Calculated properties

Measurements on SrRuO3 (Pnma) find a volume of 12.08 Å³/atom (diffraction). Calculations on tetragonal SrRuO₃ [No. 140] with PET-OMat-S (machine-learned potential) yield a volume of 12 Å³ per atom.
With DFT-LDA, we obtain for Ag₂HgGeTe₄ [No. 82] (+1.5% isotropic strain within the (001) plane) a calculated band gap of 0.0 eV.
Experimentally, Mn3Ge (D0_22, I4/mmm) has a saturation moment per atom of 0.23 μB (298 K, composition Mn3.4Ge). With DFT-LDA, we obtain for hexagonal Mn₃Ge [No. 194] a magnetic moment of 1.4 μB per atom.
Calculations on Rb4Pd2SeS3 [Cm] with r2SCAN meta-GGA yield a static dielectric constant of 9.
With revTPSS, we obtain for Sc₃HfN₄ [No. 65] a density of states within about 0.2 eV of the Fermi level of 0.141 states/eV per atom.
Calculations on LaYInGe [No. 38] with HSE06 hybrid DFT yield a density of states within about 0.4 eV of the Fermi level of 0.581 states/eV per atom.
With DD-r2SCANH+SOC, we obtain for Bi₃GaSe₆ [No. 160] (remark: doubtful: the k-points may have missed a band edge, or a crossing of bands) a calculated smallest direct gap of 0.379 eV.
With PET-MAD-S 1.6 (machine-learned potential), we obtain for NbW2C [Cmcm] a shear modulus (Hill average) of 107.5 GPa, a Young's modulus (Hill average) of 283.3 GPa, a Poisson's ratio (Hill average) of 0.318, a longitudinal speed of sound in a polycrystal of 5.257 km/s, a transverse speed of sound in a polycrystal of 2.717 km/s and an elastic Debye temperature of 380.6 K.
Calculations on CuInBi [No. 186] with optB88-vdW yield a calculated band gap of 0.0 eV.
With DFT-LDA, we obtain for Zr₅Mo [No. 12] a calculated band gap of 0.0 eV.
With rVV10, we obtain for MnCoNi₂Te₈ [No. 12] (remark: not the ground state) a formation energy of -0.2 eV per atom.
With rVV10, we obtain for Ta₂CSe₂ [No. 166] a lowest optical phonon at the zone centre (negative if imaginary) of 96.19 cm⁻¹.
With HSE06 hybrid DFT, we obtain for cristobalite-type PNO [No. 24] (biaxially strained by -3% in the (010) plane, cell otherwise fixed) a calculated band gap of 6.5 eV.
With r2SCAN meta-GGA, we obtain for KIrS₂ [No. 164] (same cell size and shape as KIrSe₂) a mean distance to the nearest neighbour of 2.699 Å and a mean distance from the S site to its 3 nearest neighbours of 2.481 Å.
Calculations on BaSrRhNiO₆ [No. 216] with r2SCAN meta-GGA yield a shear modulus (Hill average) of 73.62 GPa, a Young's modulus (Hill average) of 189.8 GPa, an elastic constant C11 of 225.7 GPa, an elastic constant C12 of 111.9 GPa, an elastic constant C44 of 87.49 GPa and a largest spin moment on one atom of 1.760 μB.
With optB88-vdW, we obtain for Al2B2N2SbAs [Cm] (on the lattice of Ga2B2N2SbAs) a density of states within about 0.2 eV of the Fermi level of 0.046 states/eV per atom.